LiLaTe (No. 194)
functional: GGA-PBE
formation energy from the elements: -1.03 eV atom⁻¹

K2S (No. 194)
functional: r²SCAN
formation energy from the elements: -1.20 eV atom⁻¹
measured: K2S (Fm-3m): formation enthalpy = -1.315 eV/atom (powder, 298.15 K, National Bureau of Standards selected value from evaluated thermochemical measurements)

CoThI5Br (No. 12)
functional: r²SCAN+U
formation energy from the elements: -1.06 eV atom⁻¹

CsK2P (No. 186)
functional: r²SCAN+rVV10
formation energy from the elements: -0.34 eV atom⁻¹

Pd3Pt3In2Ge (P-62m)
functional: r²SCAN
formation energy from the elements: -0.45 eV atom⁻¹

Ac2Ti3O9 (No. 123)
functional: r²SCAN
formation energy from the elements: -3.55 eV atom⁻¹

Ca4MnO5 (P21/m)
functional: r²SCAN+U
formation energy from the elements: -3.01 eV atom⁻¹

Ra2DyBiO6 (No. 225)
functional: r²SCAN+rVV10
formation energy from the elements: -2.70 eV atom⁻¹

Pt5SbTe3Se (No. 160)
functional: r²SCAN
formation energy from the elements: -0.36 eV atom⁻¹

RuP3 (No. 15)
functional: HSE
formation energy from the elements: -0.65 eV atom⁻¹

Ti4O5 (No. 87)
functional: r²SCAN
formation energy from the elements: -2.95 eV atom⁻¹

Ba2AuP2 (C2/m)
functional: GGA-PBE
formation energy from the elements: -0.92 eV atom⁻¹

EuGa2H8 (No. 82)
functional: HSE
formation energy from the elements: -0.15 eV atom⁻¹

elpasolite Cs2KGaF6
functional: r²SCAN+rVV10
formation energy from the elements: -3.15 eV atom⁻¹

RbLu2F7 (No. 163)
functional: r²SCAN
formation energy from the elements: -4.10 eV atom⁻¹

LiFeF4 (P21/c)
functional: r²SCAN
formation energy from the elements: -2.80 eV atom⁻¹

SrIn2P2 (No. 194)
functional: HSE
formation energy from the elements: -0.72 eV atom⁻¹

PtTe2 (No. 164)
functional: GGA-PBE
formation energy from the elements: -0.39 eV atom⁻¹
measured: formation enthalpy = -14 kcal/mol (298 K)

HfTa2B6 (No. 191)
functional: GGA-PBE
formation energy from the elements: -0.78 eV atom⁻¹

WB2PS3 (P-3m1)
functional: r²SCAN+rVV10
formation energy from the elements: -0.63 eV atom⁻¹

Th2Ir5B4 (No. 69)
functional: r²SCAN
formation energy from the elements: -0.76 eV atom⁻¹

Rh3Sn (No. 139)
functional: GGA-PBE
formation energy from the elements: -0.26 eV atom⁻¹

K7Mn2O6I3 (No. 174)
functional: r²SCAN
formation energy from the elements: -1.84 eV atom⁻¹

TlPdCrF6 (No. 216)
functional: r²SCAN+U
formation energy from the elements: -2.25 eV atom⁻¹